First-principles data

compound & space group & system & lab value & method & remark & result \\
\hline
beta-Ga2O3 & C2/m & - & volume = 10.44 Å³/atom (273 K, diffraction) & PET-OMAD-S (machine-learned potential) & - & V/N 10.6 Å^3/atom \\
Bi3Sb3Te4Se2 & P3m1 & - & - & PBE+D3(BJ) & - & formation enthalpy -0.17 eV per atom \\
L10 PdZn & No. 123 & uniaxial strain ∥ [100]: +2% & - & PW91 & - & density of states within about 0.2 eV of the Fermi energy 0.218 states/eV per atom; average band velocity magnitude at E$_F$ 10.91 10⁵ m/s; ΔE vs. the undeformed cell 1.723 meV atom⁻¹; applied uniaxial stress (σ > 0 for tension) 2.274 GPa \\
orthorhombic AlB$_3$Sb$_4$ & No. 25 & - & - & r2SCAN+D3(BJ) & - & V/N 25.4 Å^3/atom \\
B2 PdCu & Pm-3m & - & - & DFT-PBEsol & - & average band velocity magnitude at E$_F$ 3.764 10⁵ m/s; G$_{Hill}$ 52.26 GPa; E$_{VRH}$ 143.3 GPa; elastic constant C$_{11}$ 207.9 GPa; elastic constant C$_{12}$ 174.2 GPa; elastic constant C$_{44}$ 106.3 GPa \\
tetragonal TiTa$_2$Co$_9$ & No. 123 & pressurized to 5 GPa & - & DFT-PBEsol & - & length of lattice vector a 3.548 Å; unit cell dimension c 10.61 Å; theoretical density 11.68 g/cm³; average nearest-neighbor distance ⟨d$_{NN}$⟩ 2.492 Å; shortest Ta–neighbor distance in the first coordination shell 2.509 Å; distance from Ta to its farthest first-shell neighbor 2.528 Å \\
CoPtGeSi & P21 & - & - & DFT (LDA) & doubtful: it includes the strain energy of another functional's geometry & formation enthalpy -0.36 eV per atom \\
rhombohedral VW$_2$N$_3$ & No. 155 & - & - & DFT-PBE & - & (ρλ)_c 6.111 10⁻¹⁶ Ω m² \\